Computed values

With SevenNet-0 (machine-learned potential), we obtain for Al6Pt3Co (P3m1, No. 156) ((0001) in-plane biaxial strain of +0.8%) an average volume per atom of 15.8 Å^3/atom.
Calculations on GaInSc2O6 (Cm, No. 8) with DFT-PBE yield a formation energy from the elements of -2.52 eV per atom.
Calculations on Au7Pt (Fm-3m, No. 225) with DFT (LDA) yield an average volume per atom of 16.5 Å^3/atom.
Calculations on SnPbK2O3 (C2, No. 5) ((001) in-plane biaxial strain of +2%) with LAK (remark: doubtful: it includes the strain energy of another functional's geometry) yield a strain energy per atom of -0.871 meV per atom.
With HSE03, we obtain for a freestanding sheet of HfO2 an E_vac − E_VBM of 8.86 eV.
With PET-OMat-S+D3(BJ) (machine-learned potential), we obtain for ZnCd6STe6 (Cm, No. 8) a formation energy from the elements of -0.39 eV per atom.
Calculations on CuPt3 (Pmmm, No. 47) with EAM (force field) yield an average volume per atom of 13.9 Å^3/atom.
Calculations on NbPb2ScO6 (Amm2, No. 38) ((001) in-plane biaxial strain of -1.5%) with DFT-r2SCAN (remark: doubtful) yield a conduction-band effective mass of 1.00 m0.
Calculations on YBiO2Te (I4mm, No. 107) with SevenNet-l3i5 (machine-learned potential) yield a lowest optical-branch frequency at the BZ center (negative for an imaginary mode) of 43.57 cm-1.
With DFT-PBE, we obtain for Ga3Nb (I4/mmm, No. 139) (under 5 GPa) a lowest optical-branch frequency at the BZ center (negative for an imaginary mode) of 108.9 cm-1.
With DFT-PBE, we obtain for RuCo5 (P-3m1) (-2.4% biaxial strain in the (0001) plane) an ε_zz (z normal to the (0001) plane) of 1.534 %.
Calculations on Ti3TaSi2Ge2 (Pmmm, No. 47) with BLYP yield an average volume per atom of 16.8 Å^3/atom.
Calculations on NiTmSi (P213, No. 198) with DFT-PBE yield an average volume per atom of 17.7 Å^3/atom.
Calculations on Mg3P2 (Pn-3m, No. 224) ((111) in-plane biaxial strain of +1.5%) with SevenNet-0 (machine-learned potential) yield a strain energy per atom of 3.344 meV per atom and an average in-plane normal stress (+ tensile, − compressive) of 1.562 GPa.
Calculations on GeC (R-3m, No. 166) (at the lattice parameters of SiC) with DFT-PBE yield a bulk elastic modulus of 257 GPa.
Calculations on Ag2O3 (Pn-3m, No. 224) with TPSS yield an average volume per atom of 12.9 Å^3/atom. As measured, Ag2O3 (Fdd2) has a volume of 12.36 Å³/atom (diffraction).